DFT results

According to DFT-r2SCAN, Nb3O6Sr [P-62m] has a D_calc of 5.43 g/cm3, an E_hull (compound itself excluded from the hull) of 11 meV/atom, a cohesion energy of 6.68 eV atom⁻¹ and a total density of states (TDOS) at EF of 0.17 per eV per atom.
At the r²SCAN+D4 level, Br5Rh2Te [P-1] (gap: HSE06, wavelength: 589, thickness: 500) shows a computed Kane energy at the minimum direct band gap of 0.32 eV.
When NaI (Fm-3m) is measured, the shear modulus is 8.6 GPa (rock salt, single crystal, 295 K, Hill average of single-crystal constants, ultrasonic pulse) and the Young's modulus is 22 GPa. At the DFT-PBE level, NaI [Fm-3m] shows a G-modulus of 8.3 GPa and a modulus of elasticity of 21 GPa.
At the r²SCAN+rVV10 level, C2Cl9Pr5 [P-1] (remark: 4f moments left out) shows a magnetic moment of 0.00 μ_B/atom.
At the DFT-PBE level, TiNb2Ga [P42/mmc] shows a magnetic moment of 0.00 μ_B/atom.
When GaO6SbSr2 (tetragonal, I4/m) is measured, the density is 6.22 g/cm³. At the DFT-r2SCAN level, GaO6SbSr2 [P21/m] shows a D_calc of 6.24 g/cm3, an E_hull (compound itself excluded from the hull) of 30 meV/atom and a cohesion energy of 5.04 eV atom⁻¹.
According to DFT-r2SCAN, AsCuY [Pnma] has an average volume per atom of 18.4 Å³ per atom.
At the DFT-r2SCAN level, FeO6OsSr2 [I4/m] shows a D_calc of 7.07 g/cm3, an E_hull (compound itself excluded from the hull) of -68 meV/atom and a cohesion energy of 5.58 eV atom⁻¹.
At the r²SCAN+rVV10 level, F6PtRu [R-3] shows an average volume per atom of 12.7 Å³ per atom.
According to r²SCAN+D4, Cl4O7 [P1] has a D_calc of 2.14 g/cm3 and an E_hull (compound itself excluded from the hull) of 233 meV/atom.
According to PET-MAD, by heating in classical dynamics, CaN2Ti [P2/c] (temperature: 800) has an onset temperature of the first change in average crystal symmetry in MD heating runs using a universal machine-learning potential of 275 K.
At the DFT-r2SCAN level, CuGaPt2 [I4/mmm] shows a K0 of 214 GPa.
According to DFT-r2SCAN, Ba3NSn [P4/mmm] has a ΔHf of -0.68 eV atom⁻¹.
According to DFT-HSE06, F6PtTl2 [P-3m1] has a computed min. direct gap of 4.38 eV, a D_calc of 7.52 g/cm3 and an E_hull (compound itself excluded from the hull) of -104 meV/atom.
According to DFT-r2SCAN, CuGeLi [F-43m] has a computed energy band gap of 0.00 eV.
At the DFT-PBE level, B2NaPt2 [Fddd] shows a computed energy band gap of 0.00 eV.
According to DFT-r2SCAN, MnNi2 [Pnma] has a ΔHf of -0.18 eV atom⁻¹.
In experiments on As2GeZn (chalcopyrite, I-42d), the band gap is 1.16 eV. At the DFT-HSE06 level, As2GeZn [P-4m2] shows a computed energy band gap of 0.14 eV.
According to DFT-r2SCAN, Ca2O6VW [P21/c] has a magnetic moment of 0.00 μ_B/atom.
At the DFT-r2SCAN level, KRhZn4 [P4/mmm] shows a G-modulus of 10 GPa and a modulus of elasticity of 27 GPa.
Experimentally, AsLiMn (P4/nmm) has a density of 4.02 g/cm³ (LiMnP type, measured density). According to DFT-r2SCAN, AsLiMn [P4/nmm] has a D_calc of 4.74 g/cm3, a cohesion energy of 3.15 eV atom⁻¹ and a total density of states (TDOS) at EF of 0.113 per eV per atom.
At the r²SCAN+U level, CrF6KSr [I-4] shows a computed min. direct gap of 4.25 eV.
According to r²SCAN+U, CoSnAs2O6 [I-42d] has an average volume per atom of 15.4 Å³ per atom.
In the lab, As2O5 (P212121) shows a cohesive energy of 4.0329 eV per atom (0 K). At the the RPA on formation and cohesion (on PBEsol's orbitals) level, As2O5 [C2/c] shows a cohesive energy in the random-phase approximation of 3.76 eV atom⁻¹.
According to DFT-PBE, WMnB [Pnma] has a D_calc of 12.93 g/cm3, an E_hull (compound itself excluded from the hull) of -18 meV/atom, a cohesion energy of 6.57 eV atom⁻¹ and a total density of states (TDOS) at EF of 0.63 per eV per atom.
At the DFT-r2SCAN level, AlPdPt [Pnma] shows a D_calc of 12.58 g/cm3, an E_hull (compound itself excluded from the hull) of -29 meV/atom, a cohesion energy of 5.36 eV atom⁻¹ and a total density of states (TDOS) at EF of 0.43 per eV per atom.
At the DFT-PBE level, AsCl2Th2 [R-3m] shows a monolayer ionization potential of 3.58 eV, a vacuum level difference across the freestanding monolayer of 0.00 eV, a computed band gap increase from bulk to freestanding monolayer of 0.00 eV, a 2D magnetization M2D of a freestanding layer of 0 μB per nm² and an E_exfol of 0.60 meV/Å².
At the DFT-r2SCAN level, B2 AlSc shows a D_calc of 3.12 g/cm3, a cohesion energy of 4.28 eV atom⁻¹ and a total density of states (TDOS) at EF of 0.36 per eV per atom.
In experiments on Mo6S8Sn (R-3), the volume is 18.39 Å³/atom (diffraction). According to DFT-r2SCAN, Mo6S8Sn [P-1] (no spin) has an average volume per atom of 18.9 Å³ per atom.
At the r²SCAN+rVV10 level, CrMnN4Si2 [P21] shows a ΔHf of -0.98 eV atom⁻¹.
According to r²SCAN+U, CsGa4KMnO9 [Cmcm] has an average volume per atom of 13.0 Å³ per atom.
At the r²SCAN+rVV10 level, SbSe2TeTl3 [P212121] shows a magnetic moment of 0.00 μ_B/atom.